With r²SCAN, we obtain for pyrope (Al2Mg3O12Si3) an enthalpy of formation of -3.12 eV/atom. In experiments on Al2Mg3O12Si3 (Ia-3d), the formation enthalpy is -3.257 eV/atom (pyrope, 298.15 K).
With r2SCAN+rVV10, corrected for spin-orbit coupling, we obtain for monoclinic O2W a calculated Eg of 0.00 eV.
Calculations on chromium boride (Cr3B4) in Immm, no. 71 with vdW-DF3-opt2 yield a Cr spin magnetic moment ms of 0.00 μ_B.
With rev-vdW-DF2, we obtain for the Zr-Ir-Sn compound ZrIrSn in P-62c, no. 190 a mean atomic volume of 19.1 Å^3/atom. When ZrIrSn (P-62m) is measured, the volume is 18.88 Å³/atom (diffraction).
Calculations on β-AlNi with RPBE yield a lattice constant a of 2.916 Å. In experiments on it, a = 2.887 Å (B2).
Calculations on covellite CuS with vdW-DF2 yield a magnetization M of 0.00 Bohr magnetons per atom.
Calculations on Cs3Bi2I6Cl3 in P-3m1 with B3LYP (remark: it relaxed far from the starting structure) yield a calculated Eg of 3.42 eV. When Cs3Bi2I6Cl3 (P-3m1) is measured, the optical gap is 2.07 eV.
Calculations on monoclinic C2Th with GGA-PBEsol yield a mean atomic volume of 15.1 Å^3/atom. Experiment gives it a volume of 14.69 Å³/atom (diffraction).
With optB88-vdW, we obtain for nickel boride (Ni3B) in Pnma, no. 62 a mean atomic volume of 9.5 Å^3/atom. Experimentally, it has a volume of 9.48 Å³/atom (293 K, diffraction).
Calculations on orthorhombic PdSe2 with BLYP (remark: it relaxed far from the starting structure) yield a highest Γ-point phonon frequency including LO-TO splitting of 238 cm⁻¹.
With r2SCANh, we obtain for NdB6 in Pm-3m a mean atomic volume of 10.0 Å^3/atom. Measurements on NdB6 (Pm-3m) find a volume of 10.05 Å³/atom (diffraction).
With LAK, we obtain for orthoferrosilite (FeO3Si) a lattice constant a of 5.292 Å, a cell length b of 18.537 Å and a lattice parameter c of 9.160 Å. In the lab, it shows a = 5.237, b = 18.418, c = 9.078 Å (297 K, diffraction, on the paper's own axes).